Calculations on CaGa2SSe3 in P1, No. 1 with PET-OMat-S+D3(BJ) (machine-learned potential) yield a volume of 25 Å^3/atom. Calculations on R-phase NiTi in P-3, No. 147 ([0001] axis strained uniaxially by +0.5%) with PBEsol yield a volume of 13 Å^3/atom. Experimentally, unstrained NiTi (P-3) has a volume of 13.66 Å³/atom (diffraction). With MACE-MPA-0 (machine-learned potential), we obtain for Sn2Si5C in I-4, No. 82 a volume of 20 Å^3/atom. Calculations on Li2CAs2 in I4/mmm, No. 139 with AM05 yield a volume of 27 Å^3/atom. Calculations on Pd4AuCuSn4 in Pm, No. 6 with HSE06 yield a volume of 19 Å^3/atom. With r2SCAN, we obtain for Pd3Bi in I4/mmm, No. 139 a volume of 17 Å^3/atom. With r2SCAN, we obtain for Ni6InSb in P4/mmm, No. 123 a volume of 13 Å^3/atom. Calculations on CrOF2 in C2/c, No. 15 with PBEsol yield a volume of 11 Å^3/atom. With r2SCAN, we obtain for Ba2ReNiO6 in Fm-3m (remark: doubtful) a volume of 13 Å^3/atom. With PBEsol, we obtain for RuNiCoGa in F-43m, No. 216 a volume of 12 Å^3/atom. With LDA, we obtain for KIrTe2 in R-3m a volume of 27 Å^3/atom. Calculations on In6P4AsSb in P3m1 (at 3 GPa) with r2SCAN yield a volume of 26 Å^3/atom. With r2SCAN, we obtain for RhNiTi2Al4 in Imm2, No. 44 a volume of 14 Å^3/atom. Calculations on hexagonal strontium nickelate in P6_3/mmc, No. 194 (under biaxial strain of +1.6% in the (11-20) plane) with HSE06 yield a volume of 12 Å^3/atom. With HISS, we obtain for UAsTe in P4/nmm, No. 129 (under biaxial strain of +1.5% in the (001) plane) a volume of 26 Å^3/atom. Measurements on unstrained UAsTe (P4/nmm) find a volume of 25.36 Å³/atom (diffraction). With PBEsol, we obtain for BaBiO3 in Pm-3m (at 2 GPa) a volume of 16 Å^3/atom. In the lab, BaBiO3 (C2/m) at ambient pressure shows a volume of 16.42 Å³/atom (diffraction).